DFT results

SnGeO2 (P4/nmm), +2% uniaxial strain along [110] by rev-vdW-DF2 => strain energy per atom 3.535 meV atom⁻¹, applied uniaxial stress (σ > 0 for tension) 3.696 GPa
Na4SnO3 (Cc), -2.4% biaxial strain in the (100) plane, other dimensions held by GLLB-SC => average electron effective mass 1.43 m_e
SiS2 (P2_1/c), +0.5% biaxial strain in the (100) plane by PET-OMAD-S+D3(BJ) (machine-learned potential) => minimum optical phonon frequency ω_min at the Γ point (imaginary modes negative) 86.24 cm⁻¹
ceria (CeO2), at 16 GPa by LAK => volume per atom 12.8 A^3/atom [measured: CeO2 (Fm-3m) at ambient pressure: volume 13.20 Å³/atom (diffraction)]
Ge2ZrTiO8 (P2), -1.5% biaxial strain in the (001) plane by r2SCAN => calculated Eg^dir 3.232 eV
As2Sb2SeTe5 (Pm), -1% biaxial strain in the (001) plane by GW (G0W0@PBE) (remark: doubtful: the k-points may have missed a band edge, or a crossing of bands) => calculated Eg^dir 0.300 eV
Zn2SSe (R3m) by HSE06@PBE => calculated Eg^dir 2.371 eV
wurtzite CdTe (P63mc) by PBE => calculated energy band gap 0.61 eV [measured: CdTe (P63mc): band gap 1.47 eV (film, UV-Vis absorption)]
GaAlNAs (R3m) by LDA => volume per atom 16.1 A^3/atom
Os2Hg2O7 (Fd-3m) by PBEsol => DOS near EF (about ±0.4 eV) 0.563 states/eV per atom
RuNbO4 (Cmmm) by PBE => volume per atom 11.5 A^3/atom
GeSi2 (P3m1), -1% uniaxial strain along [0001] by r2SCANh => calculated Eg^dir 1.857 eV